First-principles data

Q: What does DFT-PBEsol give for Cs₂BaCd₂Se₄ (C2/m, monoclinic)?
A: The cell volume per atom is 34.2 Å3/atom.

Task: estimate the rev-vdW-DF2 result for ordered LaScHf₀.₅Zr₀.₅Pt₂ (C222, orthorhombic).
Answer: formation energy -0.97 eV/atom

Task: estimate the DFT-HSE06 result for Heusler Co₂FeIn.
Answer: cell volume per atom 14.3 Å3/atom
In the lab, it shows a volume of 11.67 Å³/atom (diffraction).

Q: What does MACE-MPA-0 (machine-learned potential) give for Hf₅TaNbC₃ (P3m1, trigonal) (remark: without LO-TO splitting)?
A: The highest phonon wavenumber at q = 0 (without LO–TO splitting) is 566 cm-1.

Task: estimate the LDA (VWN) result for AlB2-type CrB₂ ((0001)-plane biaxial strain: -1.5%).
Answer: average DOS within approximately ±0.2 eV of the Fermi level 0.792 states/eV per atom, average electron speed at the Fermi level 2.870 10⁵ m/s, spin polarisation near the Fermi level 45.08 % and largest on-site spin moment 0.545 Bohr magnetons
In the lab, unstrained CrB2 (hexagonal C32 (AlB2-type), P6/mmm) shows an ordered moment of 0.5 μB (single crystal, for Cr, neutron scattering).

Task: estimate the DFT-PBEsol result for TaGe2 (Fddd).
Answer: average DOS within approximately ±0.4 eV of the Fermi level 0.438 states/eV per atom

Task: estimate the DFT-HSE06 result for ordered MnAl₁.₅Ga₁.₅ (C222, orthorhombic) (remark: doubtful).
Answer: cell volume per atom 16.1 Å3/atom

Task: estimate the DFT-PBEsol result for In2Ga2P3Sb (Cm) (-3% biaxial strain in the (010) plane).
Answer: lattice parameter a 13.34 Å, unit-cell parameter b 4.199 Å, lattice constant c 6.931 Å, density 5.068 g/cm^3, average distance from each atom to its closest neighbor 2.428 Å and shortest bond length from In to its first coordination sphere 2.463 Å

Q: What does evGW0@r²SCAN give for HgGe₂O₅ (P-1, triclinic)?
A: The calculated band gap is 2.82 eV.

Q: What does rVV10 give for TiB (Pnma, orthorhombic)?
A: The average DOS within approximately ±0.2 eV of the Fermi level is 0.514 states/eV per atom.

Q: What does rev-vdW-DF2 give for beta-GaS?
A: The cell volume per atom is 21.7 Å3/atom.
When GaS (P63/mmc) is measured, the volume is 21.57 Å³/atom (diffraction).

Q: What does PET-OMat-S (machine-learned potential) give for SrMn₂Te₃ (P-3m1, trigonal) (remark: not the ground state)?
A: The min. optical phonon freq. at Γ (imag. as negative) is 41.70 cm-1.